First-principles data

MgSc3Ti9N14 in R3 by r2SCAN meta-GGA → volume 10 Å³/atom
ZrNbN in P4/nmm by linear response in PBEsol → electron-phonon coupling λ 0.72
stannite Cu2CdSnSe4 in I-42m by r2SCAN+rVV10 → volume 24 Å³/atom; vs experiment: volume 24.26 Å³/atom (diffraction)
La6Ni6P16S in R3m by r2SCAN meta-GGA → net moment 0.0 μB/atom
VSiF8 in Pmna by r2SCAN+U+rVV10 → net moment 0.0 μB/atom
NbZn2Ga in P4/mmm by DFT (PBEsol) → phonon-limited resistivity at 300 K 7 μΩ cm
Na2NiBeGa4As3 in P6_3/mmc by r2SCAN meta-GGA → volume 19 Å³/atom
GaVO4 in C2/m by r2SCANh → net moment 0.0 μB/atom
MgAl3 in P3m1 by r2SCAN with the coupling to phonons → Sommerfeld coefficient γ in r2SCAN, with any correction for spin-orbit coupling 4.81 mJ/(mol K²)
zincblende AlSb, temperature: 100 by Boltzmann equation in r2SCAN+rVV10 → mean lattice thermal conductivity at 100 K by the Boltzmann equation in r2SCAN 226.29 W/(m K), lattice thermal conductivity in its worst direction at 100 K by the Boltzmann equation in r2SCAN 226.29 W/(m K), ratio of the best direction's lattice thermal conductivity to the worst's at 100 K by the Boltzmann equation in r2SCAN 1.00, mean width of the phonons, as a share of their frequency, at 100 K by the Boltzmann equation in r2SCAN 0.04 %, share of the lattice thermal conductivity that is tunnelling between modes at 100 K by the Boltzmann equation in r2SCAN 0.48 %
RbNaCaI3Br in Pnma by r2SCAN meta-GGA → volume 39 Å³/atom
LiBe2BO4 in I-4, (213)-oriented surface by r2SCAN meta-GGA → surface energy 1.4 J/m2
MgAl2SiO6 in R3, temperature: 300, grain: 20 by Boltzmann equation in the hybrid HSE06 → mean lattice thermal conductivity at 300 K by the Boltzmann equation in HSE06 22.51 W/(m K), lattice thermal conductivity in its worst direction at 300 K by the Boltzmann equation in HSE06 21.43 W/(m K), ratio of the best direction's lattice thermal conductivity to the worst's at 300 K by the Boltzmann equation in HSE06 1.15, mean width of the phonons, as a share of their frequency, at 300 K by the Boltzmann equation in HSE06 0.91 %, share of the lattice thermal conductivity that is tunnelling between modes at 300 K by the Boltzmann equation in HSE06 2.02 %, mean lattice thermal conductivity in HSE06 at 300 K in grains of 20 nm 7.8 W/(m K)
Si3O6I in C2/m by G0W0 with the Bethe-Salpeter equation (from r2SCAN) → theoretical optical gap by G0W0 and the Bethe-Salpeter equation 1.82 eV, energy of the lowest direct exciton by G0W0 and the Bethe-Salpeter equation 1.92 eV, theoretical binding energy of the exciton that the optical gap counts 2.69 eV
ordered PbSn0.5Ge0.5Te2 in P1 by HSE06 hybrid DFT → net moment 0.0 μB/atom
Li2ScTiB6 in P3m1 by isotropic Eliashberg theory in r2SCAN → superconducting temperature by isotropic Eliashberg theory in r2SCAN 0.3 K
SrSc4Si5O17 in P2_1/m by r2SCAN0 → static permittivity 9
L12 HfAl3 by r2SCAN meta-GGA → theoretical band gap 0.0 eV; vs experiment: HfAl3 (I4/mmm): band gap 0 eV (metallic, no gap)
IrBe2 in Cmcm by r2SCAN+rVV10 → volume 10 Å³/atom
ordered K1.8Na0.2NiO2 in I4 by r2SCAN+U → largest atomic moment 1.37 μB, magnetisation 0.00 T, lead of parallel spins over the best other order -7 meV per magnetic atom
CaNi2As2 in I4/mmm by DFT (PBEsol) → volume 16 Å³/atom
MgSb2 in Immm by r2SCAN+rVV10 → density 5.73 g/cm³, energy above competing phases 140 meV/atom, cohesive energy 2.60 eV/atom, states at Fermi level 0.37 per eV per atom
ThOs2 in P6_3/mmc by r2SCAN meta-GGA → bulk modulus 217 GPa
LiSr2AlSn2 in Ibam by DFT (PBEsol) → net moment 0.0 μB/atom